Simulation summary

DFT-r2SCAN gives Ba₂Zn₅O₇ [Cmc2₁] a modulus of elasticity in shear of 39 GPa and an elastic modulus of 103 GPa.
DFT-r2SCAN gives Al9O3N7 [R3m] a modulus of elasticity in shear of 124 GPa and an elastic modulus of 311 GPa.
r2SCANh predicts that LiTaO₃ (lithium tantalate) [R3̄c] has a calculated lowest direct bandgap of 4.69 eV, a calculated band gap including spin-orbit coupling of 4.55 eV, a ρ of 7.44 g/cm3 and a signed distance to the hull of all other phases (positive above) of 17 meV/atom. As measured, LiTaO3 (R3c) has a smallest direct gap of 4.9 eV (298 K) and a band gap of 4.5 eV (UV absorption edge). As measured, LiTaO3 (trigonal, R3c) has a density of 7.45 g/cm³ (single crystal, 298 K).
DFT-r2SCAN predicts that Pb₂Si₃O₆(TeO₃)₂ [P2₁3] (temperature: 300) has a κ_L along c at room temperature (r2SCAN-BTE) of 1.64 W m-1 K-1.
DFT-r2SCAN gives a (110)-oriented surface of Ir₂P (diiridium phosphide) [Fm3̄m] a surface formation energy of 2.08 J/m^2.
DFT-r2SCAN gives RbTiF₅(130) surface [Imma] a surface formation energy of 0.20 J/m^2.
Boltzmann equation in r2SCAN+U gives Mg₄VO₅ [C2/m] (remark: without scattering by spins) a smallest principal value of the lattice thermal conductivity tensor at room temperature from the Boltzmann transport equation with r²SCAN+U of 21.40 W m-1 K-1 and a r2SCAN+U direction-averaged lattice thermal conductivity κ_L at room temperature of 28.5 W m-1 K-1.
DFT-r2SCAN predicts that GaVO₄ (gallium vanadate) [I4̄] has a calculated energy gap of 3.74 eV.